Computed values

Formula  Symmetry  Case  Functional  Result  experimental value
Ga6Pt7Sc4  Im-3m  -  r²SCAN  net magnetic moment 0.0 μB/atom  -
Fe7Ti5O18  P1  -  r2SCAN+U  net magnetic moment 0.1 μB/atom  -
CdAg2SiO4  I-4  -  r²SCAN  formation energy -1.5 eV/atom  -
zinc-blende cadmium(II) telluride  -  -  HSE06  computed least direct gap 1.57 eV  band gap 1.47 eV (direct)
Al3TaZr4 (321) surface  I4/mcm  -  r²SCAN  surface energy 1.9 J/m2  -
molybdenum tetraphosphide  C2/c  -  r²SCAN  bulk modulus 143 GPa  -
SnGa2O4  Ama2  -  r²SCAN  density 5.12 g/cm³; energy above competing phases 69 meV/atom; cohesive energy 4.72 eV/atom  -
YPd15Sn4  P4/mmm  (115) surface  r²SCAN  surface energy 1.3 J/m2  -
Zn5SeS4  I-4m2  (001) surface  r²SCAN  surface energy 0.7 J/m2  -
CeNi2Sn2  P4/nmm  -  r²SCAN  formation energy -0.5 eV/atom  -
Fe4CoGa  P4/mmm  (101) surface  r²SCAN  surface energy 2.2 J/m2  -
cubic lithium zinc antimonide  -  -  r²SCAN  bulk modulus 47 GPa  -
CdHg2S3  Cmc21  -  r2SCAN+rVV10  bulk modulus 62 GPa  -
MoTi5N6  C2/m  -  r²SCAN  bulk modulus 307 GPa  -
CdZn2O3  Imm2  gap: own, wavelength: 1390, thickness: 500  r2SCAN+rVV10 with independent particles and r2SCAN+rVV10's gap  spread of the onset of absorption between polarisations 0.03 eV; absorption coefficient at 1390 nm 3.82 per μm; limiting solar efficiency of a film 500 nm thick 14.5 %; electronic permittivity by independent particles 5.84  -
SnFe3Si2  P6/mmm  -  r²SCAN  computed band gap 0.0 eV  -
Fe5Si  P-3m1  -  r²SCAN  shear modulus 49 GPa; Young's modulus 135 GPa  -
RhFeCa3O6  R-3c  -  r²SCAN  net magnetic moment 0.0 μB/atom  -
Mg3N2  Ia-3  -  GW (G0W0 from r2SCAN)  computed band gap 3.3 eV  band gap 2.8 eV (anti-bixbyite)
ordered Ga1.5Al0.5O3  P-1  -  HSE06  net magnetic moment 0.0 μB/atom  -
Ti2PbCaO6  Pmn21  -  r²SCAN  volume 12 Å³/atom  -
famatinite Cu3SbS4  I-42m  -  HSE06  computed band gap 0.8 eV  band gap 0.9 eV (tetragonal famatinite, ceramic, 300 K, diffuse reflectance)
TiGeO4  Cmmm  temperature: 300, carriers: electrons, doping: 19  r²SCAN  ratio of the best axis's peak power factor with electrons at 300 K by AMSET to the worst axis's at that doping 1.9; peak figure of merit with electrons at 300 K for an assumed lattice 0.19; electrons' deformation potential 1.8 eV; electronic permittivity, as AMSET was given it 5.4; static permittivity, as AMSET was given it 62.0  -
Mg2AsF  Pmmn  -  r²SCAN  net magnetic moment 0.0 μB/atom  -
orthorhombic yttrium monoaluminate  -  -  r²SCAN  bulk modulus 210 GPa  bulk modulus 192 GPa (isothermal equation of state from diffraction to 8.8 GPa)
SbTeSe  C2/m  -  the RPA on formation and cohesion (on r2SCAN's orbitals)  cohesive energy by the RPA 2.57 eV per atom; formation energy by the RPA -0.13 eV per atom  -
calcium tungsten oxide  I41/a  -  derived from the RPA on formation and cohesion (on r2SCAN's orbitals)  formation energy per O atom by the RPA -4.19 eV  -
actinium mononitride  P63mc  -  r2SCANh  computed least direct gap 1.54 eV; density 8.05 g/cm³  -
TiV2O4  C2/m  -  r2SCAN+U  density 4.78 g/cm³; energy above competing phases 65 meV/atom; states at Fermi level 0.23 per eV per atom  -
Mn13Cu11O32  C2/m  -  r²SCAN  shear modulus 58 GPa; Young's modulus 156 GPa  -
RuSr3O6 (001) surface  P21/c  -  r²SCAN  surface energy 0.8 J/m2  -
Co2GeP (120) surface  Pmn21  spin-paired calculation  r²SCAN  work function 5.1 eV  -